Hf3TiSe5Te3 (P3m1, no. 156) by rev-vdW-DF2 → volume 25.9 Å³/atom
Ba2InTe4 (P21/m, no. 11) by DFT-PBEsol → volume 36.6 Å³/atom
PdSi3P4 (I-42m) by SevenNet-l3i5 (machine-learned potential) → volume 18.7 Å³/atom
K2NiF4-type calcium orthogermanate, +0.5% strain applied along the [110] axis by DFT-PBEsol → volume 11.6 Å³/atom; vs experimental value: unstrained Ca2GeO4 (Pnma): volume = 14.46 Å³/atom (295 K, diffraction)
MnAlB (Cmmm, no. 65) by DFT-r2SCAN → volume 10.9 Å³/atom
potassium cyanide (R3m, no. 160) by DFT (LDA) → volume 17.2 Å³/atom
C54 RuAl2 by HISS → volume 13.5 Å³/atom
6H-ZnS (P63mc), +1% biaxial strain in the (10-10) plane by DFT-r2SCAN → volume 19.8 Å³/atom; vs experimental value: unstrained ZnS (10-layer polytype, P63mc): volume = 19.76 Å³/atom (diffraction)
HfTi3Co2Au2 (Cm, no. 8), pressurized to 5 GPa by MACE-MPA-0 (machine-learned potential) → volume 15.5 Å³/atom
antimony pentachloride (P21/c, no. 14) by rVV10 → volume 27.0 Å³/atom; vs experimental value: volume = 27.27 Å³/atom (diffraction)
Ca2TiO3F2 (P4/nmm, no. 129) by DFT-HSE06 → volume 12.9 Å³/atom
Ta3Ru (P4/mmm, no. 123), (001)-plane biaxial strain: -1.5% by DFT-PBEsol → volume 16.3 Å³/atom
Ca4ZnTe4S (Immm, no. 71) by DFT-PBEsol → volume 28.1 Å³/atom
Li7Cu (Cmmm) by DFT (LDA) → volume 16.2 Å³/atom
IrCuAl2 (Cmme, no. 67), pressurized to 3 GPa by SevenNet-0 (machine-learned potential) → volume 13.4 Å³/atom
C4H6Cl10Si4 (P-1, no. 2) by HSE06+D3 → volume 19.8 Å³/atom; vs experimental value: volume = 18.94 Å³/atom (293 K, diffraction)
Sc2GaSb (Cmcm, no. 63), -1.2% strain applied along the [001] axis by DFT-PBEsol → volume 21.9 Å³/atom
HgZn3STe3 (R3m) by MS-B86bl (remark: doubtful: the cell isn't fully relaxed) → volume 28.2 Å³/atom
VSn2Se6 (P-31m) by r2SCAN+rVV10 (remark: not the ground state; doubtful) → volume 24.4 Å³/atom
AgBiTe (C2/c, no. 15) by DFT-PBEsol → volume 27.8 Å³/atom
tin monosulfide (Pm-3m, no. 221) by DFT-r2SCAN → volume 22.2 Å³/atom; vs experimental value: SnS (Pnma): volume = 24.31 Å³/atom (diffraction)
monoclinic CBr4 (C2/c), at 2 GPa by HSE06+D3(BJ) → volume 25.3 Å³/atom; vs experimental value: CBr4 (C2/c) at ambient pressure: volume = 31.88 Å³/atom (diffraction)
YAuTe2 (P-3m1, no. 164) by AM05 → volume 27.1 Å³/atom
BaTiS3 (Pm-3m) by MACE-MPA-0 (machine-learned potential) → volume 22.4 Å³/atom; vs experimental value: BaTiS3 (P63/mmc): volume = 22.92 Å³/atom (diffraction)